- Mo (molybdenum): DFT-PBEsol volume 15 Å³ per atom [observed: volume = 15.57 Å³/atom (diffraction)]
- SeS (selenium monosulfide) [C2, No. 5], C2 order with 33% unlike pairs: PBE+D3(BJ) volume 24 Å³ per atom
- ordered Ca₀.₅Sr₀.₅TiO₃ [Amm2, No. 38]: MACE-MPA-0 (machine-learned potential) volume 12 Å³ per atom
- L10 NiZn: DFT-PBEsol volume 11 Å³ per atom [observed: volume = 12.19 Å³/atom (diffraction)]
- tungsten arsenide (WAs) [I4₁md, No. 109]: SevenNet-0 (machine-learned potential) volume 17 Å³ per atom
- ordered ReS₁.₅Se₀.₅ [P3̄m1, No. 164]: r2SCAN+D3(BJ) volume 18 Å³ per atom
- ordered WS₁.₅Se₀.₅ [P3m1, No. 156]: PBE+D3(BJ) volume 18 Å³ per atom
- gadolinium iron cobalt germanide (GdFeCoGe₂) [I4̄m2, No. 119]: SevenNet-l3i5 (machine-learned potential) volume 16 Å³ per atom
- zinc-blende ZnO, -3% biaxial strain in the (110) plane: Tersoff (force field) volume 12 Å³ per atom [observed: unstrained ZnO (P63mc): volume = 11.80 Å³/atom (diffraction)]
- Hf4TiCN4 [R3m]: DFT-PBEsol volume 11 Å³ per atom
- PbSnO₃ (lead metastannate) [I4/m, No. 87], -3% biaxial strain in the (001) plane: DFT-PBEsol volume 16 Å³ per atom [observed: unstrained PbSnO3 (Fd-3m): volume = 15.39 Å³/atom (diffraction)]
- ordered InSb₀.₂₅P₀.₇₅ [P4̄3m, No. 215], +4.5% biaxial strain in the (001) plane: PET-OMAD-S (machine-learned potential) volume 28 Å³ per atom
- Mg₂PtPd intermetallic [Fm3̄m, No. 225]: DFT-PBE volume 16 Å³ per atom
- CuAl₄ intermetallic [R3̄m, No. 166]: BLYP volume 16 Å³ per atom
- palladium molybdenum telluride (PdMoTe₄) [P2/m, No. 10]: optB88-vdW volume 27 Å³ per atom
- ordered Zr₀.₂₅Ti₀.₇₅O₂ [C222, No. 21], +1% uniaxial strain along [010]: MACE-MPA-0 (machine-learned potential) volume 13 Å³ per atom
- orthorhombic zinc monoantimonide, at 8 GPa: DFT-PBEsol volume 21 Å³ per atom [observed: ZnSb (Pbca) at ambient pressure: volume = 24.41 Å³/atom (diffraction)]
- Ge₂HfNbO₆ [I4mm, No. 107], at 6 GPa: DFT-r2SCAN volume 13 Å³ per atom
- HfSn3S8 [P2/m], -0.5% biaxial strain in the (001) plane: PBE+D3(BJ) volume 22 Å³ per atom
- ordered In₀.₅Ga₀.₅P₀.₂₅Sb₀.₂₅As₀.₅ [C2, No. 5], at 4 GPa: DFT-PBEsol volume 25 Å³ per atom
- InGaPSb [Pmm2], -1.6% biaxial strain in the (001) plane: PET-OMAD-S+D3(BJ) (machine-learned potential) volume 26 Å³ per atom
- TaNb₂CN₂ [P6̄m2, No. 187]: MACE-MPA-0 (machine-learned potential) volume 11 Å³ per atom
- Zr₆Co₈Ni₈Ga₇ intermetallic [Fm3̄m, No. 225]: DFT-PBE volume 14 Å³ per atom
- Ga₃NPAs [P3m1, No. 156]: DFT-PBEsol volume 18 Å³ per atom